Computed values

formula & space group & system & functional & remark & result & expt. \\
\hline
orthorhombic TiVO$_4$ & Cmmm & (100) surface plane, slab thickness = 12.9 Å & r2SCAN & - & ionization potential 6.17 eV & - \\
monoclinic Bi$_3$SbSe$_2$Te$_4$ & Cm & - & LDA & - & theoretical band gap 0.26 eV & - \\
monoclinic ordered Ga$_{0.8}$Al$_{0.2}$As & Cm & - & PBE & - & lattice constant a 13.51 Å; lattice constant b 4.079 Å; lattice constant c 9.975 Å; density 4.726 g/cm³; mean distance to the nearest neighbour 2.491 Å; β of the conventional cell 119.6 ° & - \\
SnO2 & P3121 & (0001) surface, 12.5 Å film & PBE & - & electron affinity 6.12 eV & SnO2 (P42/mnm): electron affinity = 5 eV \\
fergusonite YNbO$_4$ & - & (010) surface plane, slab thickness = 16.4 Å & PBEsol & - & theoretical smallest direct gap 3.309 eV & bulk YNbO4 (C2/c): optical gap = 4.3 eV (luminescence excitation spectrum) \\
orthorhombic Zr$_3$VO$_8$ & Immm & - & PBE & - & net magnetic moment 0.08 μB per atom & - \\
orthorhombic PdNiGe$_2$ & Pmn2$_1$ & - & PBEsol & doubtful: it includes the strain energy of another functional's geometry & formation energy -0.39 eV per atom & - \\
tetragonal ordered Ti$_{0.5}$Zr$_{0.5}$C & P4/mmm & (110) surface plane, slab thickness = 20.5 Å & PBE & - & surface energy 1.44 J/m² & - \\
orthorhombic Na$_3$TaNb$_2$O$_9$ & Amm2 & - & PBE & - & volume 12.6 Å³ per atom & - \\
BaYbPBr & R3m & (11-20) surface, 4.4 Å film & PBE & 4f levels left out & ionization potential 3.39 eV & - \\
orthorhombic TiNbSi$_2$ & Immm & (010) surface plane, slab thickness = 6.8 Å & PBE & - & work function 3.80 eV & - \\
RuAg2 & Fm-3m & (111) surface, 14.4 Å film & PBE & - & mean distance to the nearest neighbour 2.675 Å; distance between the film's outermost nuclei 12.22 Å; shortest distance between two atoms 2.636 Å & - \\
orthorhombic MgTa$_2$O$_6$ & Pmn2$_1$ & $\mathrm{N_{O}}$ center (site 4 of 4), 1/24 substitution & HSE06@PBE & doubtful & theoretical widest gap near the Fermi level 2.045 eV & undoped MgTa2O6 (P42/mnm): band gap = 4.28 eV (absorption edge in optical transmission) \\
trigonal ordered Sn$_{0.5}$Ge$_{0.25}$Si$_{0.25}$ & P3m1 & - & SevenNet-l3i5 (machine-learned potential) & - & shear modulus (Hill average) 17.57 GPa; Young's modulus (Hill average) 47.57 GPa; elastic constant C11 68.46 GPa; elastic constant C12 38.27 GPa; elastic constant C13 46.01 GPa; elastic constant C33 104.5 GPa & - \\
ScInN2 & R-3m & - & HSE06 & - & theoretical smallest direct gap 3.454 eV & - \\
tetragonal RuCuAl$_4$ & P4/nmm & (100) surface plane, slab thickness = 6.2 Å & WC & - & work function 4.21 eV & - \\